DFT results

According to MACE-MPA-0+D3(BJ) (machine-learned potential), SrCa5Ga4P8 (C2) has a cell volume per atom of 22.1 Å³/atom.
At the r²SCAN level, a (10-11) slab of Sc2Ag2C (R-3m) (11.2-Å-thick slab) shows a mean distance to the closest neighbouring atom of 2.456 Å, a distance between the top and bottom atomic planes of the slab of 9.915 Å and a shortest nearest-neighbor distance of 2.177 Å.
At the PET-OMat-S (machine-learned potential) level, MgCd2Ga (Cmcm) shows a cell volume per atom of 21.3 Å³/atom.
According to LDA, HfV2SnS8 (Pm) has a magnetic moment of 0.13 Bohr magnetons per atom.
According to optB88-vdW, substitutional sulfur on the iodine site (SI) in matlockite-type BaFI (P4/nmm) (S doping level: 25%) has a cell spin magnetic moment of 1 μ_B and a largest local magnetic moment (spin contribution) of 0.819 μ_B.
At the SCAN level, the neutral lanthanum vacancy (VLa) (next to 3 P and 3 S) in La8P4S3 (C2/m) (30-atom supercell) shows a density of states within about 0.4 eV of the Fermi energy of 0.494 states/eV per atom.
At the LDA level, substitutional tin on the aluminum site (SnAl) in full-Heusler Co2FeAl (substitution level 1/8) (remark: doubtful) shows a density of states within about 0.4 eV of the Fermi energy of 0.769 states/eV per atom and a degree of spin polarisation around EF of -42.77 %.
According to MACE-MPA-0 (machine-learned potential), Yb2Ni4AsP3 (Amm2) has a polycrystalline transverse sound velocity of 2.631 km/s and a Debye characteristic temperature from elastic data of 357.5 K.
According to PBEsol+DMFT, Co2Si (Pnma) has a computed E_gap of 0.00 eV. When it is measured, the band gap is 0 eV (metallic, no gap).
At the HSEsol level, a (100) film of RbCaSb (about 11 Å thick, with Sr for the outermost Ca) shows a computed minimum direct band gap of 1.523 eV.
According to HSE12s, a (110) slab of Ag3Cu7 (Pmmm) (8.1-Å-thick slab) (remark: doubtful) has a density of states within about 0.2 eV of the Fermi energy of 0.255 states/eV per atom.
According to LDA, a (001) slab of IrNi (I41/amd) (7.5-Å-thick slab) has a density of states within about 0.2 eV of the Fermi energy of 1.740 states/eV per atom.
At the MACE-MPA-0 (machine-learned potential) level, a neutral yttrium-on-aluminum antisite (YAl) in MgYScAl (F-43m) (32-atom cell, μi = μi(pure element)) shows a defect formation energy of 2.22 eV.
At the MACE-MPA-0 (machine-learned potential) level, the (100) surface of D022 VPt3 (I4/mmm) (5.8 Å film) shows a surface energy of 2.13 J/m².
At the GGA-PBEsol level, anti-ThCr2Si2-type La2BiO2 shows a density of states within about 0.4 eV of the Fermi energy of 0.164 states/eV per atom.
According to HSE, Ga2AlN3 (P3m1) has a computed width of the largest electronic gap close to EF of 3.778 eV and a computed HOMO-LUMO energy gap ΔEHL of 3.778 eV. As measured, Ga2AlN3 (alloy, P63mc) has a band gap of 4.09 eV (film, photoluminescence peak).
At the r²SCAN level, a neutral gallium-on-aluminum antisite (GaAl) (site 3 of 3) in GaAl5P6 (P-4m2) (48-atom supercell) shows an average outward breathing displacement of the defect's nearest neighbours of -0.001 Å and a maximum host-atom displacement of 0.004 Å.
At the PBEsol+SOC level, a (101) slab of UCuSb2 (P4/nmm) (3.9-Å-thick slab) shows a vacuum work function of 4.34 eV.
At the LDA level, a (11-20) slab of La2CoSi (R3m) (8.1-Å-thick slab) shows a conduction band minimum below the vacuum level of 3.21 eV.
At the PET-OMat-S (machine-learned potential) level, LaTa2Fe3 (P4/mmm) shows a cell volume per atom of 16.2 Å³/atom.
According to HSE, a (110) slab of Fe2IrAl3 (P4/mmm) (4.1-Å-thick slab) has a magnetic moment of 1.00 Bohr magnetons per atom.
According to TM, substitutional lead on the titanium site (PbTi) (site 3 of 3) in Hf2Ti5N7 (R-3m) (Pb doping level: 20%) has a density of states within about 0.4 eV of the Fermi energy of 0.293 states/eV per atom.
According to GGA-PBEsol, ScBiSe (P4/nmm) has an elastic modulus C33 of 95.66 GPa, an elastic modulus C44 of 21.61 GPa, a Hill-averaged Poisson ratio of 0.241, a polycrystalline P-wave velocity of 3.666 km/s, a polycrystalline transverse sound velocity of 2.142 km/s and a Debye characteristic temperature from elastic data of 243.8 K.
According to HSEsol, LaSnSe (I4/mmm) has a density of states within about 0.4 eV of the Fermi energy of 0.381 states/eV per atom.